Computed values

We ran LDA on a 2D form of BN (Fmm2) (layer count 3) and found that its computed band gap is 3.66 eV. Experiment gives BN (hexagonal, P63/mmc) a band gap of 5.9 eV (monolayer, 298 K, approximate value).
When ordered Mg0.5Zn0.5Se (Cm) is calculated with HSE06@PBE, the computed band gap is 2.56 eV.
We ran PBE+D3(BJ) on ordered CdS0.5Se0.5(11-20) (P3m1) (t_film = 4.3 Å) and found that its computed band gap is 2.25 eV.
We ran HSE06@PBE on a 2D form of α-GeS (1L) and found that its computed band gap is 2.27 eV. Experiment gives GeS (Pnma) a band gap of 1.6 eV (nanostructure, 60 layers, absorption edge).
We ran PW91+SOC on rock-salt LaAs(110) (t_film = 10.9 Å) and found that its computed band gap is 0.00 eV.
We ran HSE06 on HfSnS2Se2 (P2/m) and found that its computed band gap is 0.19 eV.
We ran HSE06@PBE on the (010) surface of Ge2N2O (Cmc21) (11.7 Å film) and found that its computed band gap is 2.99 eV.
When ordered AlP0.6As0.4(010) (Imm2) (t_film = 9.8 Å) is calculated with HSE06@PBE, the computed band gap is 1.62 eV.
When fcc Ir(110) (Fm-3m) (t_film = 4.1 Å) is calculated with PBEsol, the computed band gap is 0.00 eV. When bulk Ir (Fm-3m) is measured, the band gap is 0 eV (a metal, no gap).
When PtCu3(111) (Pm-3m) (t_film = 6.5 Å) is calculated with WC, the computed band gap is 0.00 eV. Measurements on bulk PtCu3 (ordered L1_2, Pm-3m) find a band gap of 0 eV (metallic, no gap).
We ran HSE06@PBE on monoclinic GaAlO3(100) (t_film = 11.8 Å) and found that its computed band gap is 4.74 eV. In the lab, GaAlO3 (alloy, R-3c) shows a band gap of 6.45 eV (film, XPS energy-loss onset).
We ran PBEsol on BaSrZrSnO6 (F-43m) and found that its computed band gap is 4.22 eV.
We ran WC on a 2D form of CuNi2I6 (C2/m) (layer count 2) (remark: not the ground state) and found that its computed band gap is 0.00 eV.
We ran r²SCAN on the (11-20) surface of MgCd3S2Te2 (R3m) (4.3 Å film) and found that its computed band gap is 2.67 eV.
We ran HSE06@PBE on a sheet of W2MoS3Se3 (Cm) (2 layers) and found that its computed band gap is 1.74 eV.
We ran GLLB-SC on a 2D form of ordered Mo0.5W0.5S2 and found that its computed band gap is 2.47 eV.